Calculated properties

HSE06 hybrid DFT run on IrRhPt10 (C2/m), +4.5% (001) biaxial strain finished: DOS within ~0.4 eV of EF = 1.069 states/eV per atom, mean biaxial stress (tension positive) = 5.221 GPa
AM05+U run on LaScCu2O2Te2 (P4mm) finished: CBM effective mass = 0.88 m_0
r2SCANh run on ordered In0.25Ga0.75N (Pmm2) finished: calculated min. direct gap = 1.942 eV [measured: In0.25Ga0.75N (alloy, P63mc): band gap 2.55 eV (film, 105 nm, 295 K, optical transmission)]
HSE06 hybrid DFT run on CuAg2In (I4/mmm) finished: ΔHf = -0.03 eV per atom
PET-OMAD-S (machine-learned potential) run on Hf2WAl3 (R-3m), -1.5% uniaxial strain along [0001] (remark: without LO-TO splitting) finished: highest phonon wavenumber at q = 0 (without LO–TO splitting) = 481 cm-1
DFT (PBEsol) run on MgZn4S4Se (R3m), +2% biaxial strain in the (0001) plane finished: E_strain = 6.796 meV atom⁻¹, mean biaxial stress (tension positive) = 2.596 GPa
N12 run on ScPdCu (Cmcm) finished: DOS within ~0.2 eV of EF = 0.719 states/eV per atom
DFT-LDA run on Bi2SSeTe (P21/m) (remark: doubtful: it includes the strain energy of another functional's geometry) finished: ΔHf = -0.32 eV per atom
Stillinger-Weber (force field) run on Zn2HgSe2Te (Cm) finished: bulk modulus B = 64 GPa
DFT (PBEsol) run on TaNb3B3C (Cm) (remark: doubtful: the cell and its end members may not have kept one structure) finished: excess enthalpy over a mechanical mixture of Cm TaNb3B4 and Cm TaNb3C4 = 165.6 meV atom⁻¹
r2SCAN+D3(BJ)-ATM run on CSbO3 (R-3m) finished: lowest zone-center optical phonon frequency (negative if imaginary) = -159.8 cm-1, average ε∞ = 5.512, long-wavelength index of refraction (isotropic average) = 2.348, double refraction (ne − no) = -0.253
HSE06 hybrid DFT run on RhAl3 (Cmcm) finished: lowest zone-center optical phonon frequency (negative if imaginary) = 122.1 cm-1